BeAg2SiTe4 in I-4, No. 82, Sn incorporated on the Si sublattice, 1 of 4 replaced
functional: r2SCAN
unit cell dimension a: 6.285 Å
cell parameter along the c axis: 11.60 Å
average nearest-neighbor distance at the 4-coordinate dopant site: 2.772 Å
relative change in mean atomic volume: 1.972 %

tetragonal CaFAt in P4/nmm
functional: LDA
hole effective mass (harmonic mean over directions): 0.661 m₀

tetragonal magnesium zinc oxide (MgZn$_{3}$O$_{4}$) in I4/mmm, (100) slab, 8.5-Å-thick slab
functional: HSE06
E$_{vac}$ − E$_{CBM}$: 2.9 eV

triclinic indium gallium aluminum antimonide (InGa$_{3}$AlSb$_{5}$) in P1, neutral Sb monovacancy (next to 1 Al and 3 Ga), supercell size: 30 atoms
functional: HSE06
calculated energy gap between occupied and unoccupied states: 0.000 eV

SrYCuSe3 in Cmcm, Pb substituting for Cu, 1 in 6
functional: r2SCAN+rVV10
substitution energy E$_{sub}$: 3.1 eV

Nb5V in C2/m
functional: PBEsol
remark: without LO-TO splitting
top zone-centre optical mode: 232 cm^-1

monoclinic Pb$_{4}$S$_{2}$SeTe in C2/m, (100) slab, 7.0-Å-thick slab
functional: r2SCAN
valence band maximum below the vacuum level: 5.4 eV

Bi2S2Se in Immm
functional: N12-SX
calculated direct band gap: 1.607 eV

trigonal AgAlS$_{2}$ (silver aluminum sulfide) in P3m1
functional: DD-r2SCANH
calculated largest energy gap near the Fermi level: 3.292 eV
calculated energy gap between occupied and unoccupied states: 3.292 eV
observed: AgAlS2 (I-42d): band gap = 3.13 eV (single crystal, room-temperature gap)

monoclinic Ag$_{2}$In$_{2}$SeTe$_{3}$ in C2
functional: MS0
calculated bandgap: 0.2 eV

trigonal Hf$_{2}$TaC$_{2}$N in P3m1, (11$\bar{2}$0) slab, 4.8-Å-thick slab
functional: r2SCAN
near-Fermi-level density of states (DOS, window half-width ≈ 0.2 eV): 0.403 states/eV per atom

Y2PdGa in P21/m, Zn substituting for Pd, 1 in 8
functional: HSE06
remark: doubtful: the k-mesh, or the interpolation on it, may be too coarse
near-Fermi-level density of states (DOS, window half-width ≈ 0.4 eV): 0.442 states/eV per atom

Mn2Ag2AlS6 in C2/m, (110) surface, 9.7 Å film
functional: HSE06
magnetization M: 0.6 μ_B/atom

Cs2SiH6 in Fm-3m, (110) surface, 8.9 Å film
functional: LDA
remark: doubtful: it includes the strain energy of another functional's geometry
surface energy σ: 0.3 J m-2

orthorhombic MnFeGa$_{12}$ intermetallic in Amm2, Ga-site Si (next to 1 Fe and 10 Ga), sublattice concentration 1/24
functional: r2SCAN+SOC
remark: doubtful: it includes the strain energy of another functional's geometry
substitution energy E$_{sub}$: 0.6 eV

TiNbSi in P-62m, (10-10) surface, 17.6 Å film
functional: r2SCAN
surface energy σ: 2.6 J m-2

cubic sodium barium nitride (Na$_{16}$Ba$_{6}$N) in Im$\bar{3}$m, neutral interstitial Ba, supercell size: 46 atoms
functional: r2SCAN-L
near-Fermi-level density of states (DOS, window half-width ≈ 0.4 eV): 0.799 states/eV per atom

trigonal strontium lanthanum platinum phosphide (SrLaPt$_{2}$P$_{2}$) in P$\bar{3}$m1
functional: MACE-MPA-0 (machine-learned potential)
wavenumber of the lowest-lying optical phonon at the Brillouin zone centre (negative if imaginary): 57.98 cm^-1

Ti2Fe2CoIrIn2 in P-4m2
functional: LDA
remark: doubtful: it includes the strain energy of another functional's geometry
energy relative to the composition-weighted average of TiFeIrIn and TiFeCoIn in their F$\bar{4}$3m forms: 3.188 meV/atom

monoclinic Sr$_{2}$Pt$_{2}$GaAl intermetallic in C2/c
functional: r2SCAN
near-Fermi-level density of states (DOS, window half-width ≈ 0.4 eV): 0.543 states/eV per atom

Ta2Ru3Pd3 in Pmmm, Pt substituting for Pd (next to 2 Pd, 6 Ru and 4 Ta), 1 in 12
functional: PET-OMat-S (machine-learned potential)
substitution energy E$_{sub}$: -0.7 eV

tetragonal copper tin tungsten selenide (Cu$_{6}$SnWSe$_{8}$) in I$\bar{4}$m2, Cu-site Zn, sublattice concentration 1/12
functional: HSE06
remark: doubtful: a missing or small moment may come from starting with too little spin, or none
calculated largest energy gap near the Fermi level: 0.780 eV
calculated energy gap between occupied and unoccupied states: 0.000 eV
total spin magnetic moment of the cell: 0.000 μB
largest atomic spin magnetic moment: 0.000 μB

trigonal AgAl intermetallic in P3m1, Ag-site Au (site 3 of 3), 8.33% Au-doped
functional: MGGAC
near-Fermi-level density of states (DOS, window half-width ≈ 0.4 eV): 0.261 states/eV per atom

trigonal zirconium titanium nitride (ZrTiN$_{2}$) in P3m1
functional: r2SCAN
near-Fermi-level density of states (DOS, window half-width ≈ 0.4 eV): 0.362 states/eV per atom